Calculated properties

PET-OMAD-S (machine-learned potential) run on hexagonal diamond Si (space group P63/mmc) finished: volume = 20 Å³ per atom [lab value: Si (Fd-3m): volume 20.02 Å³/atom (298 K, diffraction)]
MACE-MPA-0 (machine-learned potential) run on LaPdGa₂ (space group Cmmm, orthorhombic), uniaxial strain ε = -2% along [001] finished: volume = 22 Å³ per atom
PET-MAD-S 1.6 (machine-learned potential) run on body-centered tetragonal In finished: volume = 26 Å³ per atom [lab value: volume 26.14 Å³/atom (diffraction)]
PET-MAD-S 1.6 (machine-learned potential) run on YScAl₄N₆ (space group Cm, monoclinic), biaxially strained by -0.75% in the (001) plane finished: volume = 10 Å³ per atom
PBE run on Ni₄GeSi₃ (space group R3, rhombohedral) finished: volume = 12 Å³ per atom
MACE-MPA-0 (machine-learned potential) run on hexagonal LuSi₂, biaxially strained by +1% in the (0001) plane finished: volume = 18 Å³ per atom [lab value: unstrained LuSi2 (P6/mmm): volume 16.31 Å³/atom (diffraction)]
PBEsol run on In2PAs (space group P-4m2), -1% uniaxial strain along [001] finished: volume = 27 Å³ per atom
rev-vdW-DF2 run on ZnGeN2 (space group P-6m2) finished: volume = 13 Å³ per atom [lab value: ZnGeN2 (Pna21): volume 11.40 Å³/atom (diffraction)]
r2SCAN run on Zn₄SeTe₃ (space group P4̄m2, tetragonal) finished: volume = 27 Å³ per atom
PET-OMAD-S (machine-learned potential) run on HfWO₅ (space group Pmn2₁, orthorhombic), uniaxial strain ε = -1% along [001] finished: volume = 14 Å³ per atom
SevenNet-0 (machine-learned potential) run on MgCd₂CoO₄ (space group P3m1, trigonal) (remark: not the ground state) finished: volume = 15 Å³ per atom
LDA run on Cu₄S₃Se (space group P3m1, trigonal) finished: volume = 17 Å³ per atom
PBEsol run on GeSi₉ (space group R3m, rhombohedral), uniaxial strain ε = +0.8% along [0001] finished: volume = 20 Å³ per atom
LAK run on CaZnO2 (space group R-3m) finished: volume = 12 Å³ per atom
SevenNet-l3i5 (machine-learned potential) run on TiAgAl₂ (space group P3m1, trigonal) finished: volume = 17 Å³ per atom
PBEsol run on HfV₃O₈ (space group P2/m, monoclinic) finished: volume = 10 Å³ per atom